Simulation summary

Crystal  Space group  Case  Theory  Result  measured
Ni3IrSi2  P-3m1, #164  -  PET-OMat-S (machine-learned potential)  minimum optical phonon frequency ω_min at the Γ point (imaginary modes negative) 109.1 cm-1  -
Cr2MoO9  Cmmm  -  SevenNet-l3i5 (machine-learned potential)  minimum optical phonon frequency ω_min at the Γ point (imaginary modes negative) -497.4 cm-1  -
anatase-type zirconium dioxide  I41/amd, #141  (110)-plane biaxial strain: -2%  DFT (PBEsol)  minimum optical phonon frequency ω_min at the Γ point (imaginary modes negative) 102.7 cm-1; mean electronic dielectric constant ε∞ 4.491; directionally averaged long-wavelength refractive index 2.119  unstrained ZrO2 (phase not stated): electronic permittivity 4.8 (from refractive index squared), refractive index 2.2 (average index)
NiTmP  F-43m, #216  -  PET-OMat-S (machine-learned potential)  minimum optical phonon frequency ω_min at the Γ point (imaginary modes negative) 197.7 cm-1  -
Sn3TiS6Se2  Cm, #8  -  MACE-MPA-0 (machine-learned potential)  minimum optical phonon frequency ω_min at the Γ point (imaginary modes negative) 46.86 cm-1  -
ZnPbSeTe  R3m, #160  -  DFT (PBEsol)  minimum optical phonon frequency ω_min at the Γ point (imaginary modes negative) 59.69 cm-1  -
ordered In0.75Al0.25P  R3m, #160  (0001)-plane biaxial strain: -2%  DFT (PBEsol)  minimum optical phonon frequency ω_min at the Γ point (imaginary modes negative) 42.70 cm-1  -
ordered Al0.75Ga0.25P  Cm, #8  +1.2% uniaxial strain parallel to [010]  DFT (PBEsol)  minimum optical phonon frequency ω_min at the Γ point (imaginary modes negative) 88.97 cm-1; mean electronic dielectric constant ε∞ 8.964; directionally averaged long-wavelength refractive index 2.994  -
fct iron platinum  -  (001)-plane biaxial strain: -0.8%  SevenNet-0 (machine-learned potential)  minimum optical phonon frequency ω_min at the Γ point (imaginary modes negative) 96.19 cm-1  -
Li2MnN2  P-3m1  -  DFT (PBEsol)  minimum optical phonon frequency ω_min at the Γ point (imaginary modes negative) 315.0 cm-1  -
AuPtMnCo2Al5  Pm, #6  -  PET-OMat-S (machine-learned potential)  minimum optical phonon frequency ω_min at the Γ point (imaginary modes negative) 60.91 cm-1  -
rock-salt RbBr  Fm-3m  -1% biaxial strain in the (001) plane  DFT (PBEsol)  minimum optical phonon frequency ω_min at the Γ point (imaginary modes negative) 82.88 cm-1; mean electronic dielectric constant ε∞ 2.610; directionally averaged long-wavelength refractive index 1.616; signed birefringence (nε − nω) -0.004  unstrained RbBr (Fm-3m): refractive index 1.553 (powder, at 589 nm, grain immersion in white light); unstrained RbBr (NaCl type, Fm-3m): electronic permittivity 2.34
In6SbBi  P-6m2  -  PET-MAD-S 1.6 (machine-learned potential)  minimum optical phonon frequency ω_min at the Γ point (imaginary modes negative) -56.15 cm-1  -
scandium tantalate (ScTaO4)  Pnc2, #30  +1.6% uniaxial strain parallel to [001]  MACE-MPA-0 (machine-learned potential)  minimum optical phonon frequency ω_min at the Γ point (imaginary modes negative) 122.0 cm-1  -
TiTa2  P-3m1  -  DFT (PBEsol)  minimum optical phonon frequency ω_min at the Γ point (imaginary modes negative) 86.57 cm-1  -
PbCa2BaO  P4/mmm, #123  -  DFT (PBEsol)  minimum optical phonon frequency ω_min at the Γ point (imaginary modes negative) 52.31 cm-1  -
Al3As2Sb  I-4m2, #119  -  DFT (r2SCAN)  minimum optical phonon frequency ω_min at the Γ point (imaginary modes negative) 78.27 cm-1; mean electronic dielectric constant ε∞ 9.018; directionally averaged long-wavelength refractive index 3.003  -
Al6PAs2Sb3  Pm  -  DFT (PBEsol)  minimum optical phonon frequency ω_min at the Γ point (imaginary modes negative) 47.88 cm-1  -
Fe4Pd2AlBi  R3m  -  PET-OMat-S (machine-learned potential)  minimum optical phonon frequency ω_min at the Γ point (imaginary modes negative) 74.66 cm-1  -
Al3Ga3N5P  P3m1, #156  -  PET-MAD-S 1.6 (machine-learned potential)  minimum optical phonon frequency ω_min at the Γ point (imaginary modes negative) 72.73 cm-1  -
GaTlCu2S4  I-4, #82  -  DFT (LDA)  minimum optical phonon frequency ω_min at the Γ point (imaginary modes negative) 68.75 cm-1  -
SnZr3Ba4O12  P4/mmm, #123  (001)-plane biaxial strain: -1%  DFT (r2SCAN)  minimum optical phonon frequency ω_min at the Γ point (imaginary modes negative) 64.64 cm-1  -
ordered Si0.375Ge0.625  P-43m, #215  (001)-plane biaxial strain: +0.5%  DFT (PBE)  minimum optical phonon frequency ω_min at the Γ point (imaginary modes negative) 86.93 cm-1  -
Ge2ZrTiO6  Pmm2  -  DFT (PBE)  minimum optical phonon frequency ω_min at the Γ point (imaginary modes negative) -157.3 cm-1  -
CuPt-ordered In0.5Ga0.5P  R3m, #160  (0001)-plane biaxial strain: -2%  GFN1-xTB (tight binding)  minimum optical phonon frequency ω_min at the Γ point (imaginary modes negative) 51.48 cm-1  -
HfBrCl  P4/nmm, #129  -  DFT (PBE)  minimum optical phonon frequency ω_min at the Γ point (imaginary modes negative) -71.91 cm-1  -
AlIn2SbAs2  P3m1, #156  -  PET-OMat-S+D3(BJ) (machine-learned potential)  minimum optical phonon frequency ω_min at the Γ point (imaginary modes negative) 35.97 cm-1  -
Hf4S7Se  P3m1  -0.75% biaxial strain in the (0001) plane  PBE+D3(BJ)  minimum optical phonon frequency ω_min at the Γ point (imaginary modes negative) 58.50 cm-1  -
Ga5CdP4  R3m, #160  -  GFN1-xTB (tight binding)  minimum optical phonon frequency ω_min at the Γ point (imaginary modes negative) 17.97 cm-1  -
iron(II) bromide (FeBr2)  -  freestanding sheet, isotropic in-plane strain of +2%  MACE-MPA-0 (machine-learned potential)  minimum optical phonon frequency ω_min at the Γ point (imaginary modes negative) 76.54 cm-1  -
HfZr3N4  Cmmm  -  PET-OMat-S (machine-learned potential)  minimum optical phonon frequency ω_min at the Γ point (imaginary modes negative) 122.9 cm-1  -
PdCoFe2  P4/mmm, #123  under biaxial strain of -4.5% in the (001) plane, other dimensions fixed  EAM (force field)  minimum optical phonon frequency ω_min at the Γ point (imaginary modes negative) 149.4 cm-1  -